DFT results

Ti3Nb3Al2C4 (space group P3m1), nitrogen incorporated on the carbon sublattice (site 2 of 4), with 25% nitrogen | PBEsol | a 3.040 Å | c 18.83 Å | avg. dopant–NN distance (6 neighbors) 2.168 Å | ΔV/V (per-atom volumes) -1.404 %
ZnSe, (110) film, about 8 Å thick, with S for the outermost Se | revTPSS | VBM depth below vacuum 5.85 eV
ordered MgHf0.5Ti0.5O3 (space group P4/mmm) | PBEsol | compression modulus 186 GPa
Ba2YTaO6 (space group Fm-3m), (110) surface, 11.9 Å film | r²SCAN | specific surface energy 1.47 J m⁻²
PdNiSi2, (010)-oriented film, ~11 Å thick, indexed on the ordered crystal's axes | PBE | density of electronic states g(E) within roughly 0.2 eV on either side of the Fermi level 0.369 states/eV per atom
ordered MoSe1.5Te0.5 (space group P3m1) | HSE06 | theoretical maximum gap around the Fermi energy 0.775 eV | theoretical E_LUMO − E_HOMO 0.775 eV [experiment: MoSe1.5Te0.5 (alloy, P63/mmc): optical gap 1.42 eV (1 layer, photoluminescence peak)]
magnesium silicon phosphide (MgSiP2) (space group Pna21), (010)-oriented surface, film thickness 8.1 Å | PBE | VBM depth below vacuum 5.60 eV
Cd2PI (11-20) surface (space group P3m1), film thickness 6.5 Å | PBEsol | average nearest-neighbor distance ⟨dNN⟩ 2.557 Å | extent of the slab's atomic coordinates along the surface normal 4.839 Å | minimum interatomic distance 2.424 Å
ordered Hf0.75Zr0.25N (space group P4/mmm), molybdenum incorporated on the zirconium sublattice, 1 of 4 replaced | PBE | substitution energy 2.98 eV
rhombohedral LaOF (space group R-3m), (0001) surface, 20.1 Å film | r²SCAN+rVV10 | electron affinity 1.37 eV
ordered Ge0.5Sn0.5S0.5Se0.5 (11-20) surface (space group R3m), film thickness 4.0 Å | HSE06@PBE | theoretical lowest direct bandgap 2.094 eV
ordered Zr0.5Ti0.5C (010) surface (space group Pmmn), film thickness 9.0 Å | MACE-MPA-0 (machine-learned potential) | specific surface energy 2.03 J m⁻²
silicon carbide (SiC) (space group I-4m2), neutral missing carbon atom, biaxially strained by +1% in the (001) plane, cell of 32 atoms | PBEsol (remark: doubtful: the moment doesn't fit the electron count, so bands are partly filled on this k-mesh) | net μ_spin per cell 1.864 μ_B | maximum local spin moment 0.115 μ_B
ZrTiMoSi6 (space group P2), hafnium incorporated on the zirconium sublattice, 1 of 4 replaced | PBE | density of electronic states g(E) within roughly 0.4 eV on either side of the Fermi level 0.293 states/eV per atom
MoSi3C4 (space group P3m1), (11-20) surface, 6.2 Å film | PBEsol | average nearest-neighbor distance ⟨dNN⟩ 1.839 Å | extent of the slab's atomic coordinates along the surface normal 4.821 Å | minimum interatomic distance 1.775 Å
nickel monoaluminide (NiAl) (space group P213), (001)-oriented surface, film thickness 4.6 Å | PBE | specific surface energy 1.76 J m⁻²